formula, space group, system, functional, remark, mean atomic volume [Å³/atom], lab value
BaAu2SiSe2Te2, C2, -, HSE06 hybrid DFT, -, 31.2, -
Al₂SrS₂Se₂, "Cccm, orthorhombic", -, r2SCAN+D4, -, 25.0, -
Mn₂Sr₂OTe₂F₂, "I4/mmm, tetragonal", -, HSE06 hybrid DFT, -, 20.4, -
W₂TaZrSi₂, "Fmm2, orthorhombic", -, PET-OMat-S (machine-learned potential), -, 15.9, -
SnSeS₄, "P2/m, monoclinic", at 8 GPa, optB88-vdW, -, 19.6, -
SnPdBa, "P6₃/mmc, hexagonal", -, HSEsol+SOC, -, 29.6, -
Cd₂MgSe₃, "Cc, monoclinic", -, DFT-LDA, -, 26.7, -
Zn₂CdMg₂O₅, "R-3m, rhombohedral", -0.75% uniaxial strain along [1-100], r2SCAN meta-GGA, -, 10.2, -
Cu₂BaO₂, "I4₁/amd, tetragonal", -, AM05, -, 16.3, volume 16.48 Å³/atom (diffraction)
rock salt ScSe, -, +1.5% biaxial strain in the (110) plane, SevenNet-l3i5 (machine-learned potential), -, 20.8, unstrained ScSe (Fm-3m): volume 20.09 Å³/atom (diffraction)
AlGaB₂As₃P, "Pm, monoclinic", -, HSE06 hybrid DFT, -, 17.6, -
AuPdAgZr, "Pmmm, orthorhombic", -, DFT-LDA, -, 17.0, -
Mo₂WVS₆Se₂, "P1, triclinic", -, HSE06+D3(BJ), -, 16.8, -
In₃PSb₂, "P3m1, trigonal", -, HISS+SOC, -, 31.1, -
SnSe, "P3m1, trigonal", -, optB88-vdW, doubtful: it relaxed to a cell whose proportions differ from the given one's by over 8%, 30.8, SnSe (Fm-3m): volume 27.27 Å³/atom (diffraction)
TiNi2Al, Fm-3m, -, DFT-LDA, -, 12.0, -